Simulation summary

When Ta5HfSi4 (space group No. 83) is calculated with optPBE-vdW, the volume is 16.3 Å³ per atom. Measurements on MgTiO3 (R-3) find a volume of 10.25 Å³/atom (diffraction). We ran r2SCAN on magnesium titanate (space group No. 99) and found that its volume is 12.4 Å³ per atom.